Q: What does DFT (r2SCAN) give for MgCuAgIn in F-43m?
A: The atomic volume is 17.2 Å^3/atom.

Task: estimate the r2SCAN+rVV10 result for Rb₄US₅ in I4.
Answer: atomic volume 31.9 Å^3/atom

Task: estimate the r2SCAN+rVV10 result for K₂NaTlP₂ in Ibam.
Answer: atomic volume 27.5 Å^3/atom

Task: estimate the r2SCAN+rVV10 result for BaEuMgSb2 in Cmc21.
Answer: atomic volume 34.0 Å^3/atom

Q: What does r2SCAN+rVV10 give for Cs2Li2CaI6 in C2/m?
A: The atomic volume is 43.5 Å^3/atom.

Task: estimate the DFT (r2SCAN) result for Mg₆Ag₅ in Immm.
Answer: atomic volume 19.2 Å^3/atom

Task: estimate the r2SCAN+rVV10 result for K2TiAt6 in Fm-3m.
Answer: atomic volume 42.5 Å^3/atom

Q: What does DFT (r2SCAN) give for VCoPt₃ in C2/c?
A: The atomic volume is 14.1 Å^3/atom.

Q: What does DFT (r2SCAN) give for SrRh₂IrGa₄ in R-3m?
A: The atomic volume is 17.9 Å^3/atom.

Task: estimate the DFT (r2SCAN) result for Er₂Zn₁₇ in R-3m.
Answer: atomic volume 15.3 Å^3/atom
Measurements on it find a volume of 15.95 Å³/atom (diffraction).

Q: What does DFT (r2SCAN) give for YTaNi₂Sn₂ in Pmn2₁?
A: The atomic volume is 19.4 Å^3/atom.

Q: What does r2SCAN+rVV10 give for Sn₂AsSe in R-3m?
A: The atomic volume is 24.8 Å^3/atom.

Task: estimate the DFT (r2SCAN) result for Ni₃PtO in Pm-3m.
Answer: atomic volume 11.3 Å^3/atom

Q: What does DFT (r2SCAN) give for TaRhIrAl in I-4m2?
A: The atomic volume is 14.8 Å^3/atom.

Task: estimate the DFT (r2SCAN) result for Sr2PtSn in P21/m.
Answer: atomic volume 31.6 Å^3/atom

Task: estimate the DFT (r2SCAN) result for Ba₅Sr₃ in Cmmm.
Answer: atomic volume 63.4 Å^3/atom